* Pb5SSe2Te2 in R-3m, No. 166, R-3m order with 14% unlike pairs: GFN1-xTB (tight binding) energy relative to the R-3m ordering with 29% unlike pairs -0.162 meV atom⁻¹
* Zr2MnIr2NiAl2 in P-4m2, No. 115: PBEsol B0 200 GPa
* ordered InTe0.5Se0.5 in P6_3mc, No. 186: evGW0@r2SCAN computed smallest valence-to-conduction band gap at the same k-point 1.132 eV
* Mg4Pt2GaPb intermetallic in P-6m2, No. 187: MACE-MPA-0 (machine-learned potential) B0 80 GPa
* SrCaMgPAs in Cmc2_1, No. 36, +3.6% biaxial strain in the (100) plane: mBEEF hole effective mass (harmonic mean over directions) 0.493 m0, mean biaxial stress (tension positive) 3.011 GPa
* La3MnFeSb3O14 in R-3m, No. 166: r2SCAN cell parameter a 7.558 angstrom, lattice constant c 17.72 angstrom, density 6.348 g/cm3, mean nearest-neighbour distance 2.039 angstrom
* Mn2Au3 intermetallic in I4/mmm, No. 139: vdW-DF-cx net magnetization 1.60 Bohr magnetons per atom
* Ir5Ni3 intermetallic in Cmmm, No. 65: PBEsol electronic density of states near the Fermi level (within about 0.2 eV) 1.614 states/eV per atom
* Mg14Si5O24 in Pbam, No. 55, +2% biaxial strain in the (001) plane: HISS computed smallest valence-to-conduction band gap at the same k-point 7.607 eV
* Mn2Ga5 intermetallic in P4/mbm, No. 127, at 3 GPa: PBEsol net magnetization 0.55 Bohr magnetons per atom; vs lab value: Mn2Ga5 (P4/mbm) at ambient pressure: saturation moment per atom 0.3871 μB (magnetisation measurement)
* C42H24N16Te2 in P-1: HSE06+D3(BJ) (remark: doubtful: the cell isn't fully relaxed) computed VBM–CBM gap 0.09 eV
* ZnSe in P63mc, on the lattice of ZnS: PBEsol computed smallest valence-to-conduction band gap at the same k-point 1.884 eV; vs lab value: unstrained ZnSe (F-43m): band gap 2.67 eV (300 K, direct)
* magnesium cadmium zinc telluride (MgCdZn4Te6) in P3m1, No. 156: PET-OMat-S+D3(BJ) (machine-learned potential) ΔEf -0.43 eV/atom
* magnesium zirconium chromium nitride (Mg2ZrCrN4) in P2/m, No. 10: r2SCAN computed VBM–CBM gap 0.00 eV
* Tl2NbSCl5 in I4mm: BLYP hole effective mass (harmonic mean over directions) 3.324 m0
* ordered In0.25Al0.75S in P6_3mc, No. 186: r2SCAN+D3(BJ) density 2.966 g/cm3, mean nearest-neighbour distance 2.360 angstrom, cell parameter a 3.625 angstrom, lattice constant c 31.88 angstrom, average S-site bond length (3 nearest neighbors) 2.360 angstrom
* molybdenum arsenide (Mo2As3) in C2/m, No. 12, +2% uniaxial strain along [001]: vdW-DF-cx electronic density of states near the Fermi level (within about 0.2 eV) 0.413 states/eV per atom
* W2Ta3Ni intermetallic in P4/mmm, No. 123: r2SCAN+rVV10 ΔEf 0.11 eV/atom
* μ-Nb7Co6, at 12 GPa: r2SCAN volumetric change -4.731 %
* NaAlSe2 in I4/mcm: optPBE-vdW B0 30 GPa
* tantalum niobium chromium carbide (Ta3Nb2CrC6) in P3m1, No. 156: SCAN+rVV10 (remark: doubtful: it includes the strain energy of another functional's geometry) ΔEf -0.52 eV/atom
* vanadium nickel aluminum boride (V2NiAl2B2) in Cmmm, No. 65: PBEsol density 5.313 g/cm3, mean nearest-neighbour distance 2.153 angstrom, cell parameter a 2.958 angstrom, b lattice parameter 16.61 angstrom, lattice constant c 3.004 angstrom, average V-site bond length (6 nearest neighbors) 2.216 angstrom
* HfGeN2O in Cc, No. 9, -1.5% biaxial strain in the (001) plane, other dimensions held: evGW0@PBEsol computed VBM–CBM gap 5.11 eV
* molybdenum tungsten boride (MoWB) in P4/mbm, No. 127: r2SCAN c33 511.6 GPa, c44 162.3 GPa, Hill-averaged Poisson ratio 0.283, aggregate compressional wave velocity VP 6.419 km s⁻¹, polycrystalline shear wave velocity 3.533 km s⁻¹, θD^el 509.1 K
* nickel tin antimonide (Ni2SnSb) in P-6m2, No. 187: PBEsol lowest zone-center optical phonon frequency (negative if imaginary) 140.5 1/cm, reflectance at 589 nm 54.09 %, refractive index at 589 nm 2.626, k (589 nm) 3.119, refractive index at 193 nm 1.189, k (193 nm) 2.160
* ordered Sn0.5Si0.5P in I-42d, No. 122: r2SCAN+D3(BJ) electronic density of states near the Fermi level (within about 0.2 eV) 0.115 states/eV per atom
* Zn2Pt3 intermetallic in R-3m, No. 166: RPA@r2SCAN ΔEf -0.21 eV/atom
* Sb2Se2S in R3m, No. 160: sX-LDA computed smallest valence-to-conduction band gap at the same k-point 0.381 eV, hole effective mass (harmonic mean over directions) 0.335 m0; vs lab value: Sb2Se2S (alloy, Pnma): band gap 1.25 eV (nanostructure, optical absorption)
* MoPd7 intermetallic in I4/mmm, No. 139: MEAM (force field) isotropic shear modulus μ (Hill approximation) 55.56 GPa, E_VRH 153.1 GPa, c11 248.7 GPa, c12 184.3 GPa, c13 189.4 GPa, c33 252.6 GPa
* SbGa5N5As in P3m1: r2SCAN+rVV10 density 6.288 g/cm3, mean nearest-neighbour distance 2.006 angstrom, cell parameter a 3.174 angstrom, lattice constant c 18.62 angstrom, first-shell ⟨d⟩ at the Sb site 2.189 angstrom
* MnRu2Li in R-3m, at 9 GPa: PBEsol volumetric change -3.797 %
* Sr4Al5La in P4/mmm, on the lattice of Sr4Mg5La: r2SCAN mean nearest-neighbour distance 3.555 angstrom, first-shell ⟨d⟩ at the Al site 3.710 angstrom